{"compound": "Au2Nb3", "space_group": "#139", "system": "-1.5% uniaxial strain along [100]", "measured": "unstrained Au2Nb3 (I4/mmm): volume 17.34 Å³/atom (diffraction)", "method": "HSE06", "volume per atom [A^3/atom]": 17}
{"compound": "AgZn2InS4", "space_group": "I-42m", "method": "AM05", "heat of formation [eV per atom]": -0.6}
{"compound": "Ag3LiSe4Zr", "space_group": "#215", "method": "PBEsol", "hole effective mass (harmonic mean over directions) [mₑ]": 0.570, "Hill shear modulus [GPa]": 14.90, "Hill Young's modulus E_H [GPa]": 39.20, "elastic constant C11 [GPa]": 64.27, "elastic constant C12 [GPa]": 20.96}
{"compound": "SrCO3 (strontium carbonate)", "space_group": "#40", "measured": "SrCO3 (strontianite, Pnma): formation enthalpy -1218.7 kJ/mol (298 K)", "method": "LDA", "remark": "doubtful: it includes the strain energy of another functional's geometry", "heat of formation [eV per atom]": -2.5}
{"compound": "AgMgPtZr", "space_group": "#216", "method": "HISS+SOC", "calculated band gap E_g [eV]": 0.0}
{"compound": "fluorite cerium(IV) oxide", "system": "+3% shear strain between [001] and [110]", "measured": "unstrained CeO2 (Fm-3m): static permittivity 21", "method": "r²SCAN+D3(BJ)", "ε(0)": 28}
{"compound": "Bi2Ge2S5", "space_group": "#164", "method": "rVV10", "remark": "doubtful", "hole effective mass (harmonic mean over directions) [mₑ]": 0.354}
{"compound": "CdCu3Pd2", "space_group": "#123", "method": "r2SCAN", "heat of formation [eV per atom]": -0.1}